DFT results

Crystal  Space group  Case  Method  Remark  Cell volume per atom [A^3/atom]  expt.
MgCu2SiS2TeSe  P1  -  GGA-PBEsol  -  21.0  -
CaRh2O6  P-31m  -  r²SCAN  doubtful  12.6  -
SiBr2Cl  C2/m  -  HSE06+D3  -  35.1  -
Cs4K2Rb2Se3S  Fmm2  -  HSE06  -  44.9  -
Zn3S2Te  Imm2  -  r²SCAN  -  22.3  -
Sr3AsP  P3m1  -  GGA-PBEsol  -  30.5  -
LaMo2Si2C  P4/mmm  -  GGA-PBEsol  -  16.0  -
Mg4SnSb  P4/mmm  -  revTPSS  -  26.2  -
MgCdZn2Te4  P-42m  -  r²SCAN  -  31.5  -
Sc2Cu3RhSi4  C222  -  r²SCAN  -  14.8  -
Ca4TeSeF4  Cmmm  -  r²SCAN  -  18.5  -
MnGa2Sn6  P-62m  -  HSE12  not the ground state  24.2  -
Ga3AlAsSb2P  Pm  -  r²SCAN  -  25.0  -
K2NiF4-type calcium orthosilicate  -  +2.4% axial strain in the [110] direction  MACE-MPA-0+D3(BJ) (machine-learned potential)  -  10.8  unstrained Ca2SiO4 (P21/c): volume 12.38 Å³/atom (diffraction)
Cd2BaP2  I4/mmm  -  LDA  -  23.0  -
Sn3Se4Te2  P3m1  -  optB88-vdW  -  28.8  -
InAu2AsS4  P1  pressurized to 2 GPa  r²SCAN  -  22.4  -
InGa2AlSb2As2  Amm2  -  LDA  -  26.7  -
Mo5Nb3  P4/mmm  -  GGA-PBEsol  -  16.1  -
Ti2TaSn  Cmcm  -  HSE03  -  17.8  -
MgGa2S3Te  P1  -  r²SCAN  -  24.8  -
Ti2ZnAl3  P63/mmc  -  HSE06  -  15.5  -
TiTa2C2  Immm  -  SCAN+rVV10  -  12.6  -
AlN  P42/mnm  -  MEAM (force field)  doubtful: it relaxed to a cell whose proportions differ from the given one's by over 8%  10.8  AlN (P63mc): volume 10.43 Å³/atom (diffraction)